{"compound": "tetragonal YOCl", "system": "sheared by +2.25% between the [001] and [100] axes", "method": "HSE", "theoretical Eg [eV]": 6.54}
{"compound": "MgSc2S4 thiospinel", "system": "Fd-3m input geometry", "method": "PET-OMat-S (machine-learned potential)", "energy difference ΔE with respect to the I41/amd phase [meV atom⁻¹]": 0.000}
{"compound": "NbWO4 (niobium tungsten oxide)", "space_group": "Pmn2_1", "method": "revPBE", "density of states within about 0.4 eV of the Fermi energy [states/eV per atom]": 0.431}
{"compound": "ZrO2", "space_group": "Pca21", "system": "+1% biaxial strain in the (001) plane", "method": "LDA", "reciprocal of the direction-averaged inverse hole effective mass [m0]": 1.868}
{"compound": "ordered Cd0.25Zn0.75O", "space_group": "Cm", "system": "+2% biaxial strain parallel to (100)", "method": "GGA-PBEsol", "strain-induced change in total energy [meV atom⁻¹]": 5.267, "average in-plane stress (tensile positive) [GPa]": 3.281}
{"compound": "ordered Ge0.125Si0.875", "space_group": "P-43m", "method": "GGA-PBE", "mean atomic volume [Å³/atom]": 20.8}
{"compound": "ordered Si0.75Sn0.25", "space_group": "P-4m2", "system": "+0.8% biaxial strain parallel to (001)", "method": "HSE06@PBE", "theoretical minimum direct band gap [eV]": 1.027}
{"compound": "TiTaSi2", "space_group": "P-6m2", "system": "+2.4% uniaxial strain along [001]", "method": "GGA-PBEsol", "min. optical phonon freq. at Γ (imag. as negative) [cm⁻¹]": 135.2}
{"compound": "AlGa2N3 (aluminum gallium nitride)", "space_group": "P3m1", "method": "LDA", "bulk modulus [GPa]": 205}
{"compound": "IrPdGe2 (iridium palladium germanide)", "space_group": "P2_1", "method": "GGA-PBE", "density of states within about 0.2 eV of the Fermi energy [states/eV per atom]": 0.535}
{"compound": "ordered HgSe0.8Te0.2", "space_group": "I-4m2", "method": "r2SCAN+rVV10", "mean atomic volume [Å³/atom]": 30.3}
{"compound": "GaB3N2P2", "space_group": "Amm2", "method": "GGA-PBEsol", "a-axis lattice constant [Å]": 3.065, "b [Å]": 6.118, "cell length c [Å]": 8.819, "density [g/cc]": 3.859, "average nearest-neighbor distance ⟨dNN⟩ [Å]": 1.769}
{"compound": "Fe-Pd compound FePd", "space_group": "P6_3/mmc", "method": "LDA", "magnetic moment [Bohr magnetons per atom]": 1.56, "experimental value": "FePd (alloy, Fm-3m): saturation moment per atom = 1.685 μB (magnetic induction)"}
{"compound": "YbMg2Sb2 (ytterbium magnesium antimonide)", "space_group": "P-3m1", "system": "-0.75% biaxial strain parallel to (0001)", "method": "GGA-PBEsol", "remark": "without LO-TO splitting", "top zone-centre optical mode [cm⁻¹]": 249}
{"compound": "FePS3", "space_group": "C2/m", "system": "+1.2% biaxial strain parallel to (001)", "method": "r²SCAN", "remark": "not the ground state", "theoretical minimum direct band gap [eV]": 1.049}
{"compound": "TmFe2Co4Al6", "space_group": "Immm", "method": "GGA-PBE", "formation energy from the elements [eV per atom]": -0.43}